First-principles data

Within PBEsol, Hg₂Cd₂MgSe₅ [I4̄m2] is found to have an arithmetic mean of the Voigt and Reuss shear moduli of 14.73 GPa, an aggregate Young's modulus Y (VRH) of 40.31 GPa, a C11 of 76.10 GPa, a C12 of 32.51 GPa, a C13 of 45.23 GPa and a C33 of 59.68 GPa.
Within r2SCAN+SOC, the (010) In₂Pd₈La surface [P1̄] (6.2 Å slab) (remark: doubtful) is found to have a density of electronic states g(E) within roughly 0.2 eV on either side of the Fermi level of 0.341 states/eV per atom.
potassium fluoride [P6₃/mmc] was studied in PBEsol, where its calculated band gap equals 5.75 eV. In the lab, KF (Fm-3m) shows a band gap of 10.8 eV.
Within r2SCAN, the (110) surface of NpTe [Fm-3m] (8.6 Å film) (remark: doubtful) is found to have a net magnetization of 2.29 μ_B/atom.
Within PBEsol+DMFT, Au₃Rh₂Y₃ [P6̄2m] is found to have a largest persistent d-electron local moment in the paramagnet of 0.022 μB, a largest instantaneous d-electron local moment of 1.146 μB and a quasiparticle mass enhancement of 1.032.
Within vdW-DF3-opt1, V_Ag× (site 1 of 2) in Ag₃LiI₄ [I4̄2m] (32-atom cell, μi = μi(pure element)) (remark: doubtful: it includes the strain energy of another functional's geometry) is found to have an E_form of 0.78 eV.
Within PBEsol, S_O in perovskite potassium tantalate (1-in-24 replacement) is found to have an energy of substitution of 4.61 eV.
the (112̄0) Al₂PtBa surface [R3m] (10.9 Å slab) was studied in rMS-RPBEl (remark: doubtful: it includes the strain energy of another functional's geometry), where its surface energy σ equals 0.78 J m⁻².
V_B× in Ir₃B₂ [Fdd2] (supercell of 30 atoms, under iridium-rich conditions) was studied in HSE06 (remark: doubtful: it includes the strain energy of another functional's geometry), where its E_form equals 1.85 eV.
Within r2SCAN+D3(BJ)-ATM, ThZrTiO6 [Cm] (remark: doubtful: it includes the strain energy of another functional's geometry) is found to have a formation energy of -3.73 eV per atom.
Within r2SCAN+D3(BJ), a sheet of TaFeTe2 [P3m1] (1 layer) is found to have a net magnetization of 0.25 μ_B/atom.
the (101) Rh₅FeMg₄ surface [P4/mmm] (12.0 Å slab) was studied in r2SCAN, where its density of electronic states g(E) within roughly 0.2 eV on either side of the Fermi level equals 0.468 states/eV per atom and its largest atomic spin magnetic moment equals 3.472 μB.
Oᵢ× in W₂P₃ [C2/m] (30-atom host supercell) was studied in PBEsol, where its density of electronic states g(E) within roughly 0.4 eV on either side of the Fermi level equals 0.364 states/eV per atom.
Within PBEsol, the (110) surface of MgScAu2 [Fm-3m] (14.0 Å film) is found to have a surface energy σ of 1.20 J m⁻².
Within PBEsol, Si_P in Al₇PAs₆ [Cm] (1-in-5 replacement) is found to have an energy of substitution of 2.43 eV.
Within HSEsol, the (110) Pt₂FeW surface [P4/mmm] (5.8 Å slab) is found to have a density of electronic states g(E) within roughly 0.2 eV on either side of the Fermi level of 0.452 states/eV per atom, a spin polarisation in the vicinity of the Fermi level of -23.27 % and a largest atomic spin magnetic moment of 3.583 μB.
the (100) AuZr₂Ge₂ surface [P4/mbm] (13.6 Å slab) was studied in MS1 (remark: doubtful: it includes the strain energy of another functional's geometry), where its surface energy σ equals 1.63 J m⁻².
V2Se3 [P21/m] was studied in PET-OMat-S (machine-learned potential), where its average volume per atom equals 18.7 Å³ per atom.
Within PBEsol, Bi₄Ca₄O₈ICl₃ [Cm] is found to have an orientationally averaged effective hole mass (harmonic average) of 1.679 m_e.
Within r2SCAN, RhV₃Nb₂ [P6₃/mmc] is found to have a density of electronic states g(E) within roughly 0.4 eV on either side of the Fermi level of 0.991 states/eV per atom.
Within r2SCAN+rVV10, a neutral Na vacancy in CsNaHgS2 [C2/m] (30-atom cell) is found to have a total magnetic moment per cell of 1 μB and a largest atomic spin magnetic moment of 0.142 μB.
Within HSE06, the (110) TaKN₂ surface [I4̄2d] (6.1 Å slab) is found to have a valence band maximum below the vacuum level of 3.94 eV.
Within r2SCAN, Mn_Li (site 1 of 3) in TaLi₇O₆ [R3] (1-in-14 replacement) is found to have a total magnetic moment per cell of 4 μB and a largest atomic spin magnetic moment of 4.238 μB.
Within r2SCAN+rVV10, Zn_Ga (14-fold site) in Ga₃NiRh₂ [P4/mmm] (1-in-12 replacement) is found to have a density of electronic states g(E) within roughly 0.4 eV on either side of the Fermi level of 0.392 states/eV per atom.
Within PET-MAD-S 1.6 (machine-learned potential), Cᵢ× in TiTa₅C₅Si [Cm] (36-atom cell, μi = μi(pure element)) is found to have an E_form of 1.36 eV.
ZnAgCr₄Te₂Se₆ [R3m] was studied in r2SCAN+rVV10, where its density of electronic states g(E) within roughly 0.4 eV on either side of the Fermi level equals 0.285 states/eV per atom, its spin polarisation in the vicinity of the Fermi level equals 41.90 % and its largest atomic spin magnetic moment equals 3.113 μB.
Within PBEsol, the (001) surface of ScBi3S6 [P21/m] (11.0 Å film) is found to have a calculated band gap of 0.87 eV.
Within r2SCAN+rVV10, In₂CrSe₄ [Imma] is found to have a density of electronic states g(E) within roughly 0.4 eV on either side of the Fermi level of 0.293 states/eV per atom, a spin polarisation in the vicinity of the Fermi level of 43.12 % and a largest atomic spin magnetic moment of 3.525 μB.
Within r2SCAN, AlY₄S₆ [C2] is found to have a mean bond length at the Al site for 6-fold coordination of 2.554 Å and a mean bond length at the Y site for 6-fold coordination of 2.754 Å.
The (10-10) surface of Cu7Zn2 [P-62m] (6.0 Å film) was studied in HSE06 (remark: doubtful: it includes the strain energy of another functional's geometry), where its surface energy σ equals 1.23 J m⁻².
Cl_O (next to 1 Ge) in MgBa₂Ge₂O₇ [P4̄2₁m] (1-in-14 replacement) was studied in PBEsol, where its total magnetic moment per cell equals 0.945 μB and its largest atomic spin magnetic moment equals 0.132 μB.
Within LDA, Ca₆SrBaSe₈ [Imm2] is found to have an average electron effective mass of 0.39 m_e.